DFT results

Crystal  Symmetry  System  expt.  Functional  Remark  Result
Ca₂CrO₄  #139  -  -  r²SCAN+rVV10  -  net magnetization 0.29 μB per atom
CrMoN₂  #164  -  -  PET-OMat-S (machine-learned potential)  -  ΔH_f -0.51 eV/atom
CoPt₃  #221  -  volume 14.06 Å³/atom (diffraction)  PET-OMat-S (machine-learned potential)  -  cell volume per atom 14.6 Å^3/atom
SrAuAs  #194  -  -  PBEsol  -  cell volume per atom 24.1 Å^3/atom
Ga₄Al₂N₅Sb  #8  -  -  PET-OMAD-S (machine-learned potential)  doubtful: it relaxed to a cell whose proportions differ from the given one's by over 8%  cell volume per atom 13.3 Å^3/atom
Ge₆H₁₆O₄P₂  #2  -  -  GAM  -  hole effective mass m_h* harmonically averaged over directions 1.559 m0
ZrTa₃Pt₂Ge₄  #8  -1% uniaxial strain parallel to [001]  -  r2SCAN  -  cell volume per atom 16.8 Å^3/atom
C₁₄H₈S₂  #14  -  -  LDA  doubtful  hole effective mass m_h* harmonically averaged over directions 6.402 m0
Nb₄Co₃Ni₃Cu₂  #6  -  -  r2SCAN  -  near-Fermi-level density of states (DOS, window half-width ≈ 0.4 eV) 1.177 states/eV per atom
Li₂SiTe₃  #44  -  -  PBEsol  -  wavenumber of the lowest-lying optical phonon at the Brillouin zone centre (negative if imaginary) 14.91 cm⁻¹
AgZnGaS3  Cm  +2% biaxial strain in the (001) plane  -  HLE17  -  effective mass of electrons 0.25 m0
LaPd₄Zn  #65  -  -  HSE06  doubtful: it includes the strain energy of another functional's geometry  ΔH_f -0.88 eV/atom
V₆Pb₂O  #164  -  -  PET-MAD-S 1.6 (machine-learned potential)  -  wavenumber of the lowest-lying optical phonon at the Brillouin zone centre (negative if imaginary) 82.50 cm⁻¹
Ti₄Si₅Ge₃  #8  with the lattice vectors of Zr₄Si₅Ge₃  -  optB88-vdW  -  near-Fermi-level density of states (DOS, window half-width ≈ 0.4 eV) 0.450 states/eV per atom
MgTi₂O₄  #63  -3% equibiaxial strain in (001)  -  PBEsol+DMFT  -  highest long-lived on-site d-electron moment in the paramagnetic (PM) phase 0.170 μ_B; largest instantaneous d-shell magnetic moment 1.346 μ_B; QP mass enhancement 1.362
TlAlPAs  #25  with the lattice vectors of InAlPAs  -  HSE06  -  calculated direct band gap 0.887 eV
Bi₄S₃Te₃  #8  +3% equibiaxial strain in (0001)  -  PET-OMat-S+D3(BJ) (machine-learned potential)  -  cell volume per atom 29.8 Å^3/atom
Nb₂Cr₄Mo₃  #164  -  -  r2SCAN  -  cell volume per atom 14.3 Å^3/atom
Mg₃SnSSe₃  #8  -  -  MACE-MPA-0 (machine-learned potential)  -  ΔH_f -1.01 eV/atom
CBr₂Se₄  #33  -  -  r²SCAN+D3(BJ)  -  calculated band gap 1.62 eV
Cs₂HfClBr₅  #107  -  -  DD-RSH-CAM  -  calculated direct band gap 5.875 eV
Ta₂Nb₇  #12  P = 8 GPa  -  MS-PBEl  -  near-Fermi-level density of states (DOS, window half-width ≈ 0.2 eV) 1.368 states/eV per atom
CsAuMnTe₂  #67  all spins aligned parallel  -  PBEsol  -  cell volume per atom 33.1 Å^3/atom
HfNAt  #59  -  -  PET-MAD-S 1.6+D3(BJ) (machine-learned potential)  -  wavenumber of the lowest-lying optical phonon at the Brillouin zone centre (negative if imaginary) 30.63 cm⁻¹
SrTaF₇  #11  -  -  HSE06  -  cell volume per atom 13.4 Å^3/atom
GaB₅P₆  #156  -1.5% equibiaxial strain in (101̄0)  -  r2SCAN  -  near-Fermi-level density of states (DOS, window half-width ≈ 0.4 eV) 0.068 states/eV per atom; energy relative to the unstrained structure 7.035 meV/atom; average in-plane stress (tensile positive) -5.998 GPa
Nb2Rh  Fmmm  -  -  HISS  without LO-TO splitting  highest-frequency Γ mode without LO–TO splitting 230 cm⁻¹
CrPt₅  #6  +1.2% uniaxial strain parallel to [010]  -  HSE06  -  cell volume per atom 15.3 Å^3/atom
FePtPdNi  #119  -  -  EAM (force field)  -  second-order elastic constant C44 93.03 GPa; Hill-averaged Poisson ratio 0.382; longitudinal wave velocity of the polycrystalline aggregate 4.420 km s⁻¹; S-wave velocity of the polycrystalline material 1.931 km s⁻¹; Debye temperature (elastic) 277.2 K
SnSO₃  #11  -  -  PBEsol  -  wavenumber of the lowest-lying optical phonon at the Brillouin zone centre (negative if imaginary) 59.87 cm⁻¹; relative permittivity ε_r (electronic contribution, averaged over directions) 4.574; polarization-averaged long-wavelength refractive index 2.139
MgHg₄S₅  #156  -1% uniaxial strain parallel to [11̄00]  -  PBEsol  -  energy relative to the unstrained structure 0.329 meV/atom; uniaxial stress (tension positive) -0.418 GPa
NiRu  #221  with the lattice vectors of NiCu  -  r2SCAN  -  near-Fermi-level density of states (DOS, window half-width ≈ 0.2 eV) 0.918 states/eV per atom; average Fermi velocity 5.158 10⁵ m/s; second-order elastic constant C11 407.3 GPa; second-order elastic constant C12 451.1 GPa; second-order elastic constant C44 285.2 GPa; maximum local spin moment 0.000 μ_B